Calculated properties

Measurements on CaSc2O4 (Pnma) find a volume of 11.80 Å³/atom (diffraction). According to rigid-ion Morse (force field), CaSc₂O₄ (calcium scandate) (Pnma) has a cell volume per atom of 11.8 A^3/atom.

At the DFT (r2SCAN) level, In₃Ga₄PAs₆ (Cm) shows a cell volume per atom of 24.7 A^3/atom.

At the DFT (r2SCAN) level, BiNi₂GaO₆ (R3) (-1.2% equibiaxial strain in (11-20)) shows a cell volume per atom of 10.5 A^3/atom.

Experiment gives unstrained ZnS (8-layer polytype, P63mc) a volume of 19.71 Å³/atom (diffraction). At the PET-OMAD-S (machine-learned potential) level, ZnS (zinc sulfide) (P3m1) (-1.6% equibiaxial strain in (11-20)) shows a cell volume per atom of 18.9 A^3/atom.